According to HSEsol, a Cs2ThCl6(111) slab (space group Fm-3m) (6.2 Å film) has an EA of 1.41 eV.

At the HSE level, Hf3Zr2ScCoBi2 (space group Ama2) shows a mean density of states in a window of roughly ±0.4 eV centred on E_F of 0.611 states/eV per atom and a ΔE_mix vs. Amm2 Hf4Zr2CoBi2 and Amm2 Zr2Sc4CoBi2 of 23.98 meV atom⁻¹.

At the rVV10 level, a neutral S vacancy (site 3 of 6) in HfSn4S6Se4 (space group P3m1) (45-atom cell, from the pure elements) shows an energy of formation of 1.30 eV.

At the LDA level, an ordered PbSe0.5Te0.5(100) slab (space group I41/amd) (6.3 Å film) shows a calculated direct gap E_g,dir of 1.182 eV. Measurements on bulk PbSe0.5Te0.5 (alloy, Fm-3m) find a band gap of 0.3 eV (300 K, optical gap).

At the MEAM (force field) level, Co2Pt7 (space group Fmmm) shows a Voigt–Reuss–Hill shear modulus of 72.72 GPa, an E_Hill of 199.6 GPa, a polycrystalline Poisson's ratio ν (Hill average) of 0.372, a longitudinal wave speed c_L in a polycrystal of 4.335 km s⁻¹, a polycrystalline shear wave velocity of 1.956 km s⁻¹ and a Θ_D (elastic) of 269.9 K.

According to HISS, the (010) surface of Ta2SnO6 (space group C2/m) (7.7 Å film) has an EA of 2.47 eV.

According to r²SCAN, the point defect Ni_Ru in WC-type RuB (1 in 18) has a substitutional energy of 1.41 eV.

According to r²SCAN, a neutral S interstitial in FeIn2S4 (space group I-42m) (35-atom cell) has a maximum change in position of a host atom of 0.970 Å.

At the HSE level, the point defect Ta_Ge (7-fold site) in Pt3Ge2 (space group Cmcm) (1 in 12) shows a substitutional energy of 0.59 eV.

According to mTASK, the (100) surface of MgCd4O5 (space group I-4) (11.8 Å film) has an ionisation energy of 5.26 eV.

According to GGA-PBEsol, the point defect In_Ge (5-fold site) in LaCoGe3 (space group I4mm) (1 in 15) has a mean density of states in a window of roughly ±0.4 eV centred on E_F of 0.399 states/eV per atom.

At the PBEsol+D3(BJ) level, an AgZnGaSe3(010) slab (space group Cm) (10.0 Å film) shows an ionisation energy of 5.55 eV.